{"formula": "tetragonal Fe2 Mo1 Pt1", "sg": "#119", "xc": "PBEsol", "remark": "doubtful", "atomic volume [Å³/atom]": 12.9}
{"formula": "tetragonal Cd4 Mn1 Se4 Te1", "sg": "#82", "xc": "HSE06", "atomic volume [Å³/atom]": 29.5}
{"formula": "tetragonal Ag1 Ti2", "sg": "#139", "case": "under uniaxial strain of -1.5% in the [001] direction", "xc": "MACE-MPA-0 (machine-learned potential)", "atomic volume [Å³/atom]": 17.2}
{"formula": "trigonal Hg3 S4 Se2 Zn3", "sg": "#156", "case": "under uniaxial strain of -0.75% in the [112̄0] direction", "xc": "r2SCAN", "atomic volume [Å³/atom]": 23.7}
{"formula": "tetragonal Hg3 Se1 Te2", "sg": "#119", "xc": "Stillinger-Weber (force field)", "atomic volume [Å³/atom]": 31.8}
{"formula": "tetragonal Bi4 Br2 Ru1", "sg": "#87", "case": "+2% equibiaxial strain in (110)", "xc": "rev-vdW-DF2", "remark": "doubtful: the cells may differ in a second way, such as a distortion that only some of them made, so their differences needn't come from the stated change", "atomic volume [Å³/atom]": 32.0}
{"formula": "trigonal Se8 Sn3 Zr1", "sg": "#164", "xc": "SCAN+rVV10", "atomic volume [Å³/atom]": 26.4}
{"formula": "rhombohedral Al4 As4 B3 P3", "sg": "#160", "xc": "PET-MAD-S 1.6 (machine-learned potential)", "atomic volume [Å³/atom]": 18.0}
{"formula": "trigonal Nb2 Sc1 Ta6", "sg": "#164", "case": "under uniaxial strain of -1% in the [112̄0] direction", "xc": "PET-OMat-S (machine-learned potential)", "atomic volume [Å³/atom]": 18.7}
{"formula": "AuIn2", "sg": "Fm-3m", "xc": "r2SCAN+SOC", "atomic volume [Å³/atom]": 23.4, "measured": "volume = 22.91 Å³/atom (diffraction)"}
{"formula": "hexagonal Se1 V1", "sg": "#194", "case": "+2% equibiaxial strain in (0001)", "xc": "PET-OMat-S (machine-learned potential)", "remark": "not the ground state", "atomic volume [Å³/atom]": 18.5, "measured": "unstrained Se1 V1 (P63/mmc): volume = 16.59 Å³/atom (diffraction)"}
{"formula": "tetragonal Co1 Pt1 Si2 Sr2", "sg": "#115", "case": "+1.6% equibiaxial strain in (001)", "xc": "MACE-MPA-0 (machine-learned potential)", "remark": "doubtful: it relaxed to a cell whose proportions differ from the given one's by over 8%", "atomic volume [Å³/atom]": 23.5}